r2SCAN gives interstitial H in HfTi4N5 [R-3m] a binding energy of a single interstitial H atom of -0.96 eV, a lattice volume expansion due to a single hydrogen interstitial of 2.4 Å^3 and a ΔM$_{tot}$ of the cell on adding one H atom of 0.00 Bohr magnetons.
r2SCAN gives CaPdC$_3$ [P6/mmm] a D$_{calc}$ of 4.41 g/cm³, a ΔE vs. competing phases of 21 meV/atom, a cohesive energy per atom of 6.07 eV per atom and a N(E$_F$) of 0.37 per eV per atom.
r2SCAN, against HSE06's band edges predicts that the P$_\text{S}$ defect in LiAgAl$_2$S$_4$ [I$\bar{4}$] has a donor ionization energy of 3.40 eV, an acceptor charge transition level referenced to the VBM of 1.67 eV, a distance of the deepest charge transition level from the closer band edge of 1.67 eV, an acceptor PL peak energy of 1.86 eV and a classical capture barrier of 2.31 eV.
rev-vdW-DF2 predicts that BiSBr [P-3m1] has a formation energy per atom of -0.56 eV per atom. Measurements on BiSBr (Pnma) find a formation enthalpy of -168 kJ/mol (give or take 0.02, at 298 K, from decomposition pressures).
r2SCAN predicts that Ac2MgTiO6 [R-3] has a cell volume per atom of 12.7 Å3/atom.
the study of adsorption in HSE06+D4 (starting from r2SCAN's structures) gives the (0001) surface of ZnAl [R-3m] a HSE06-D4 E$_{ad}$ of Cl of -0.86 eV.
r2SCAN gives the (001) surface of TaW2Mo5Ge4Si12 [P4/mmm] an E$_{surf}$ of 1.51 J m-2.
r2SCAN predicts that KGdRu$_3$GeSi$_2$ [P4/nmm] has a formation energy per atom of -0.66 eV per atom.
HSE06 predicts that SnO(SO$_4$) [P2$_1$2$_1$2$_1$] has a formation energy per atom of -1.36 eV per atom.
r2SCAN predicts that the Cu$_{13}$BeO (0001) surface [P$\bar{3}$m1] has an E$_{surf}$ of 0.09 J m-2.
r2SCAN+rVV10 gives Mg$_2$GaSbO$_6$ [R3] a bulk modulus of 188 GPa.
the study of a defect in DD-RSH-CAM (with r2SCAN's lattice and size correction) gives the H$_\text{i}$ defect in CaInI$_3$ [Pnma] a DD-RSH-CAM donor ionization energy of 2.49 eV, an acceptor charge transition level (CTL) of the defect above E$_V$ in DD-RSH-CAM of 1.79 eV, a min(E$_T$ − E$_V$, E$_C$ − E$_T$) for the deepest defect level in DD-RSH-CAM of 1.79 eV and a DD-RSH-CAM formation energy of H_i⁺ at the VBM referenced to H$_2$ gas of 0.46 eV.
HSEsol predicts that AgPb$_2$Nb$_3$O$_{10}$ [Cm] has a cell volume per atom of 13.7 Å3/atom.
HSE06 gives RbBa2Hf2TaO9 [Cmcm] a calculated bandgap of 3.35 eV.
r2SCAN gives W2Mo2C3 [P63/mmc] a net spin moment of 0.00 μB/atom.
r2SCAN+rVV10 predicts that GdSeI [Pmmn] has an elastic shear modulus of 14 GPa and a tensile modulus of 34 GPa.
r2SCAN gives Rh2MnAl [Fm-3m] a maximum on-site magnetic moment of 3.88 Bohr magnetons, a μ_0M_s of 0.00 T, a magnitude of the spin polarisation P at the Fermi energy of 0.00 % and an energy by which FM order is favored over the best competing order of -20 meV per magnetic atom.
r2SCAN gives Th$_2$P$_2$Te [Pnma] a net spin moment of 0.00 μB/atom.
r2SCAN gives Y$_4$ThN$_5$ [C2/m] a bulk modulus of 170 GPa.
r2SCAN+rVV10 gives V2P4S13 [P-1] a bulk modulus of 18 GPa.
r2SCAN predicts that tetragonal copper cadmium germanium selenide has a formation energy per atom of -0.42 eV per atom.
r2SCAN+D4 predicts that LiSbS2 [R-3] has an elastic shear modulus of 18 GPa and a tensile modulus of 44 GPa.
r2SCAN predicts that CuBO2 [I-42d] has a formation energy per atom of -1.60 eV per atom.
r2SCAN+rVV10 predicts that Sn2TeSe [R3m] has a bulk modulus of 39 GPa.
r2SCAN predicts that Nb$_2$FeNiSi$_2$ [Pmc2$_1$] has a D$_{calc}$ of 7.29 g/cm³, a ΔE vs. competing phases of 9 meV/atom, a cohesive energy per atom of 5.90 eV per atom and a N(E$_F$) of 0.29 per eV per atom.
r2SCAN predicts that Na$_4$Al$_3$Ge$_3$O$_{12}$(OH) sodalite [R3c] has an elastic shear modulus of 24 GPa and a tensile modulus of 62 GPa.
G0W0 from r2SCAN (with r2SCAN's spin-orbit coupling added) predicts that SrSnF$_6$ [R$\bar{3}$] has a calculated minimum direct band gap (G0W0+SOC) of 9.91 eV and a calculated energy difference between the lowest direct and fundamental quasiparticle gaps (G₀W₀ including spin–orbit coupling) of 0.02 eV.
r2SCAN predicts that the TiTaFeCoAs$_2$ (130) surface [Pmm2] (without spin polarization) has an E$_{surf}$ of 2.55 J m-2.
r2SCAN+rVV10 predicts that Na2Sn3B3N3Se4 [P321] has a formation energy per atom of -0.92 eV per atom.
r2SCAN predicts that Fe5Pt3 [Cmmm] has a cell volume per atom of 13.6 Å3/atom.
r2SCAN predicts that TaSbO5 [P21/c] has a calculated bandgap of 1.68 eV.
r2SCAN+rVV10 gives KLa$_7$Pt$_2$Rh$_2$Te$_6$ [P$\bar{3}$m1] a formation energy per atom of -1.50 eV per atom.